Calculated properties

Crystal & Symmetry & Case & Functional & Remark & Result & experimental value \\
\hline
triclinic Ga$_2$Si$_4$O$_{11}$ & P-1 & - & TASK & - & calculated smallest direct gap 6.057 eV & - \\
tetragonal ordered Sc$_{0.25}$In$_{0.25}$Al$_{0.5}$N & P-4m2 & +2.4% (100) biaxial strain & DSH & - & calculated smallest direct gap 3.107 eV & - \\
tetragonal NaAg$_4$Cl$_5$ (sodium silver chloride) & I4/mmm & -0.75% uniaxial strain parallel to [001] & rev-vdW-DF2 & - & calculated smallest direct gap 2.327 eV & - \\
monoclinic ordered In$_{0.75}$Ga$_{0.25}$Se$_{0.25}$S$_{0.75}$ & Pm & -3% (001) biaxial strain & LAK & - & calculated smallest direct gap 2.405 eV & - \\
monoclinic VNO & P2$_1$/c & lattice parameters set to NbNO values & HSE06 & - & calculated smallest direct gap 1.361 eV & - \\
zinc blende cadmium telluride & - & +3% [001] uniaxial strain, lateral dimensions fixed & PBEsol+D3(BJ) & - & calculated smallest direct gap 0.622 eV & unstrained CdTe (β, F-43m): band gap 1.44 eV (300 K) \\
MgHgIn2F10 & P-1 & - & HSE06 & - & calculated smallest direct gap 4.491 eV & - \\
orthorhombic Tl$_3$NbO$_4$ (thallium niobium oxide) & Imm2 & at 6 GPa & HSE06 & - & calculated smallest direct gap 3.193 eV & - \\
trigonal InAl$_3$P$_3$Bi & P3m1 & - & HSE06 & - & calculated smallest direct gap 0.326 eV & - \\
CsAuSe & Cmcm & - & GGA-PBEsol & - & calculated smallest direct gap 1.861 eV & - \\
Cd3BeS3Te & R3m & - & LC-ωPBE & - & calculated smallest direct gap 6.833 eV; shear modulus (Hill average) 25.72 GPa; Young's modulus (Hill average) 68.64 GPa; elastic constant C11 105.0 GPa; elastic constant C12 48.05 GPa; elastic constant C13 48.83 GPa & - \\
thortveitite (Sc2Si2O7) & C2/m & - & DD-RSH-CAM & - & calculated smallest direct gap 8.723 eV & - \\
LaGeN2F & Cmcm & - & GW (G₀W₀@r2SCAN) & - & calculated smallest direct gap 2.870 eV & - \\
6H-silicon carbide & P6$_3$mc & - & GW (G₀W₀@r2SCAN) & - & calculated smallest direct gap 4.304 eV & SiC (cubic, F-43m): smallest direct gap 6.0 eV (300 K) \\
rhombohedral ordered In$_{0.6}$Al$_{0.4}$P$_{0.4}$As$_{0.6}$ & R3m & -0.5% (0001) biaxial strain & B3LYP & - & calculated smallest direct gap 1.230 eV; energy relative to the unstrained cell 0.554 meV/atom; mean in-plane stress, positive in tension -0.692 GPa & - \\
tetragonal BeZnSn$_2$N$_4$ (beryllium zinc tin nitride) & I-4 & lattice parameters set to BeZnGe$_2$N$_4$ values & GGA-PBEsol & - & calculated smallest direct gap 0.960 eV & - \\
tetragonal ThNBr (thorium nitride bromide) & P4/nmm & - & rVV10+U & - & calculated smallest direct gap 2.594 eV & - \\
monoclinic HgZnCdSe$_3$ (mercury zinc cadmium selenide) & Cc & +2% [010] uniaxial strain, lateral dimensions fixed & GGA-PBEsol & doubtful: the gap is so narrow that the bands may be crossed or inverted & calculated smallest direct gap 0.090 eV & - \\
Ga2Al5As2Sb5 & R3m & - & TASK & - & calculated smallest direct gap 1.447 eV & - \\
Li3TaO4 & C2/m & +2% biaxial strain in the (001) plane & DSH & - & calculated smallest direct gap 5.825 eV & unstrained Li3TaO4 (alloy, Fm-3m): smallest direct gap 4.95 eV (diffuse reflectance) \\
tetragonal AgHg$_2$BSe$_4$ & I-4 & -0.8% (001) biaxial strain & mBJ & - & calculated smallest direct gap 0.658 eV & - \\
monoclinic BaHBrCl & Pm & -1% (001) biaxial strain & GGA-PBEsol & - & calculated smallest direct gap 5.071 eV & - \\
trigonal ordered Hg$_{0.25}$Mg$_{0.75}$Se$_{0.75}$Te$_{0.25}$ & P3m1 & - & HSE06 & - & calculated smallest direct gap 1.300 eV; hole mass (harmonic mean over directions) 0.290 m_e & - \\
Tl2CdZnF6 & Fm-3m & - & DD-RSH-CAM & - & calculated smallest direct gap 6.686 eV & - \\
Ba2Ca2SiGeSe8 & Pm & on the lattice of Ba2Ca2SiGeS8 & DD-RSH-CAM & - & calculated smallest direct gap 3.180 eV & - \\
monoclinic ordered Ca$_2$SeBr$_{0.5}$Cl$_{1.5}$ & Cm & - & evGW0@r2SCAN & - & calculated smallest direct gap 5.962 eV & - \\
rhombohedral TlPbTeI & R3m & - & MGGAC & - & calculated smallest direct gap 1.701 eV & - \\
trigonal CaMg$_5$P$_4$ (calcium magnesium phosphide) & P-3m1 & ε$_{biax}$ = +2.4% in the (0001) plane, all other strains zero & HSE06 & - & calculated smallest direct gap 2.415 eV; energy relative to the unstrained cell 11.93 meV/atom; mean in-plane stress, positive in tension 3.696 GPa & - \\
rhombohedral SrCaNCl & R-3m & - & HSE06 & - & calculated smallest direct gap 3.225 eV & - \\
wurtzite cadmium sulfide & P6$_3$mc & -1.5% uniaxial strain parallel to [1-100] & HSE06 & - & calculated smallest direct gap 1.943 eV & unstrained CdS (P63mc): band gap 2.42 eV \\
monoclinic NaGaSTe & Cc & - & WC & - & calculated smallest direct gap 1.935 eV & - \\
trigonal ZnTiTeO$_6$ & P312 & - & DD-r2SCANH & - & calculated smallest direct gap 4.676 eV & - \\